Computed values

| crystal | symmetry | system | method | remark | result | observed |
|---|---|---|---|---|---|---|
| Co2PtCu | #10 | - | SevenNet-l3i5 (machine-learned potential) | - | elastic Debye temperature 329.2 K | - |
| BiSbSe2Te | - | atomically thin sheet, bilayer, one layer rotated by 180°, Se directly above Te | PBEsol+D3 | - | electron affinity 4.78 eV | - |
| YGe2 | #191 | - | optB88-vdW | - | density of states within about 0.4 eV of the Fermi level 0.463 states/eV per atom | - |
| SnNi3 | #59 | - | PBEsol | - | volume 12.4 Å³ per atom | SnNi3 (Fm-3m): volume = 13.37 Å³/atom (diffraction) |
| HfZrW2N4 | P-3m1 | 1 + 1 superlattice | PBEsol | doubtful: it includes the strain energy of another functional's geometry | energy of formation -0.95 eV per atom | - |
| GeBiSbTe4 | - | sheet, two layers, turned 180°, Te over a deeper Te | rev-vdW-DF2 | - | lattice constant a 4.278 Å; mean distance to the nearest neighbour 3.004 Å; height between the outermost atoms 25.41 Å; spacing of the two layers' centres 14.18 Å | - |
| InGaSe2 | - | atomically thin sheet | LDA | doubtful | electron affinity 4.55 eV | - |
| Li2CuHgSb2 | #156 | (3,3) superlattice | PBEsol+D3(BJ) | - | calculated band gap 0.00 eV | - |